{"formula": "cubic erbium arsenide", "sg": "#225", "xc": "DFT (PBEsol)", "remark": "not the ground state", "lattice constant a [Å]": 5.719, "density [g/cm³]": 8.600, "mean distance to the nearest neighbour [Å]": 2.859, "observed": "a = 5.732 Å (diffraction)"}
{"formula": "orthorhombic EuMn2CSi", "sg": "#63", "xc": "PBE+U", "lattice constant a [Å]": 3.917, "lattice constant b [Å]": 10.66, "lattice constant c [Å]": 7.034}
{"formula": "monoclinic Ga2AlSb3", "sg": "#12", "case": "biaxial ε∥ = -1%, (001) plane", "xc": "r2SCAN meta-GGA", "lattice constant a [Å]": 5.926, "lattice constant b [Å]": 5.642, "lattice constant c [Å]": 8.245, "density [g/cm³]": 6.433, "mean distance to the nearest neighbour [Å]": 2.821, "shortest distance from Sb to its first shell of neighbours [Å]": 2.821}
{"formula": "monoclinic ordered AlAs0.875Sb0.125", "sg": "#6", "case": "+1.2% [010] uniaxial strain", "xc": "r2SCAN meta-GGA", "lattice constant a [Å]": 9.642, "lattice constant b [Å]": 4.097, "lattice constant c [Å]": 9.644, "density [g/cm³]": 3.762, "mean distance to the nearest neighbour [Å]": 2.470, "shortest distance from Sb to its first shell of neighbours [Å]": 2.603}
{"formula": "tetragonal Ba2Fe2OS2F2", "sg": "#139", "xc": "DFT (PBEsol)", "lattice constant a [Å]": 4.043, "lattice constant c [Å]": 19.07, "density [g/cm³]": 5.375, "mean distance to the nearest neighbour [Å]": 2.401, "observed": "a = 4.124, c = 19.088 Å"}
{"formula": "CoNi3Si4", "sg": "R3", "case": "-0.5% biaxial strain in the (0001) plane", "xc": "DFT (PBEsol)", "lattice constant a [Å]": 6.260, "lattice constant c [Å]": 7.686, "density [g/cm³]": 6.633, "mean distance to the nearest neighbour [Å]": 2.326, "shortest distance from Ni to its first shell of neighbours [Å]": 2.332, "longest distance from Ni to its first shell of neighbours [Å]": 2.744}
{"formula": "tetragonal ordered Cd0.5Zn0.5Te", "sg": "#115", "xc": "DFT (PBEsol)", "lattice constant a [Å]": 4.423, "lattice constant c [Å]": 6.320, "density [g/cm³]": 5.815, "mean distance to the nearest neighbour [Å]": 2.683}
{"formula": "orthorhombic Sr2SnTiO6", "sg": "#25", "xc": "DFT (PBEsol)", "lattice constant a [Å]": 3.987, "lattice constant b [Å]": 7.931, "lattice constant c [Å]": 4.012, "density [g/cm³]": 5.731, "mean distance to the nearest neighbour [Å]": 2.095}
{"formula": "SiTi", "sg": "Fm-3m", "xc": "DFT (PBE)", "lattice constant a [Å]": 5.096, "density [g/cm³]": 3.812, "mean distance to the nearest neighbour [Å]": 2.548, "shortest distance from Si to its first shell of neighbours [Å]": 2.548, "longest distance from Si to its first shell of neighbours [Å]": 2.548, "observed": "SiTi (orthorhombic, Pnma): density = 4.34 g/cm³ (printed as specific gravity)"}
{"formula": "orthorhombic W3Mo4", "sg": "#69", "case": "biaxial ε∥ = -0.8%, (001) plane", "xc": "DFT (PBE)", "lattice constant a [Å]": 3.148, "lattice constant b [Å]": 4.453, "lattice constant c [Å]": 31.62, "density [g/cm³]": 14.02, "mean distance to the nearest neighbour [Å]": 2.727, "shortest distance from W to its first shell of neighbours [Å]": 2.727}
{"formula": "tetragonal LaAgTa2O7", "sg": "#119", "case": "-2% [110] uniaxial strain", "xc": "DFT (PBEsol)", "lattice constant a [Å]": 3.853, "lattice constant c [Å]": 21.38, "density [g/cm³]": 7.544, "mean distance to the nearest neighbour [Å]": 2.029, "shortest distance from Ag to its first shell of neighbours [Å]": 2.313, "longest distance from Ag to its first shell of neighbours [Å]": 2.313}
{"formula": "trigonal CoNiCuAl3", "sg": "#156", "xc": "DFT (PBEsol)", "lattice constant a [Å]": 4.057, "lattice constant c [Å]": 5.024, "density [g/cm³]": 6.077, "mean distance to the nearest neighbour [Å]": 2.460}
{"formula": "rhombohedral InGaNSb", "sg": "#160", "xc": "DFT (PBE)", "lattice constant a [Å]": 3.944, "lattice constant c [Å]": 20.04, "density [g/cm³]": 5.910, "mean distance to the nearest neighbour [Å]": 2.212, "shortest distance from N to its first shell of neighbours [Å]": 1.950, "longest distance from N to its first shell of neighbours [Å]": 1.950}
{"formula": "orthorhombic ReCrO4", "sg": "#71", "xc": "DFT (PBE)", "lattice constant a [Å]": 5.658, "lattice constant b [Å]": 6.564, "lattice constant c [Å]": 6.805, "density [g/cm³]": 7.943, "mean distance to the nearest neighbour [Å]": 1.931, "shortest distance from Cr to its first shell of neighbours [Å]": 1.882}
{"formula": "Au3Ga3Sb2", "sg": "Pmm2", "xc": "DFT (PBE)", "lattice constant a [Å]": 4.620, "lattice constant b [Å]": 8.145, "lattice constant c [Å]": 5.024, "density [g/cm³]": 9.167, "mean distance to the nearest neighbour [Å]": 2.634}
{"formula": "Tb2V5Co6Ni6", "sg": "R-3m", "xc": "DFT (PBE)", "lattice constant a [Å]": 8.315, "lattice constant c [Å]": 12.52}
{"formula": "rhombohedral HfZr3WC5", "sg": "#160", "case": "+1.5% [11-20] uniaxial strain", "xc": "DFT (PBEsol)", "lattice constant a [Å]": 3.245, "lattice constant c [Å]": 39.60, "density [g/cm³]": 9.518, "mean distance to the nearest neighbour [Å]": 2.270, "shortest distance from Hf to its first shell of neighbours [Å]": 2.280, "longest distance from Hf to its first shell of neighbours [Å]": 2.320}
{"formula": "Sc2Ge2Te5", "sg": "P-3m1", "case": "-1.5% uniaxial strain along [1-100]", "xc": "rev-vdW-DF2", "lattice constant a [Å]": 4.125, "lattice constant c [Å]": 17.13, "density [g/cm³]": 5.692, "mean distance to the nearest neighbour [Å]": 2.903, "shortest distance from Te to its first shell of neighbours [Å]": 2.833, "longest distance from Te to its first shell of neighbours [Å]": 3.064}
{"formula": "monoclinic ScB7N8", "sg": "#8", "case": "+3% [010] uniaxial strain", "xc": "PBE+D3(BJ)", "lattice constant a [Å]": 14.59, "lattice constant b [Å]": 2.646, "lattice constant c [Å]": 8.613, "density [g/cm³]": 2.519, "mean distance to the nearest neighbour [Å]": 1.484, "shortest distance from B to its first shell of neighbours [Å]": 1.389}
{"formula": "orthorhombic Ga2AlPAs2", "sg": "#44", "case": "-1.2% [001] uniaxial strain", "xc": "DFT (PBE)", "lattice constant a [Å]": 4.020, "lattice constant b [Å]": 12.06, "lattice constant c [Å]": 5.590, "density [g/cm³]": 4.256, "mean distance to the nearest neighbour [Å]": 2.420, "shortest distance from P to its first shell of neighbours [Å]": 2.391}
{"formula": "orthorhombic HfVMn", "sg": "#74", "xc": "DFT (PBE)", "lattice constant a [Å]": 5.035, "lattice constant b [Å]": 5.135, "lattice constant c [Å]": 7.055, "density [g/cm³]": 10.36, "mean distance to the nearest neighbour [Å]": 2.649, "shortest distance from Hf to its first shell of neighbours [Å]": 2.911}
{"formula": "tetragonal Pb2SnTiO6", "sg": "#123", "case": "under 3 GPa", "xc": "DFT (PBEsol)", "lattice constant a [Å]": 3.988, "lattice constant c [Å]": 7.925, "density [g/cm³]": 8.920, "mean distance to the nearest neighbour [Å]": 2.121, "shortest distance from Pb to its first shell of neighbours [Å]": 2.756, "longest distance from Pb to its first shell of neighbours [Å]": 2.867}
{"formula": "orthorhombic ScMnNi2P2", "sg": "#31", "case": "biaxial ε∥ = +2%, (001) plane", "xc": "DFT (PBEsol)", "lattice constant a [Å]": 3.685, "lattice constant b [Å]": 6.116, "lattice constant c [Å]": 6.790, "density [g/cm³]": 6.061, "mean distance to the nearest neighbour [Å]": 2.346, "shortest distance from Sc to its first shell of neighbours [Å]": 2.545}
{"formula": "wurtzite magnesium telluride", "xc": "DFT (PBEsol)", "lattice constant a [Å]": 4.558, "lattice constant c [Å]": 7.408, "density [g/cm³]": 3.784, "mean distance to the nearest neighbour [Å]": 2.786, "shortest distance from Mg to its first shell of neighbours [Å]": 2.786, "longest distance from Mg to its first shell of neighbours [Å]": 2.791, "observed": "a = 4.529, c = 7.345 Å (wurtzite), density = 3.85 g/cm³ (wurtzite)"}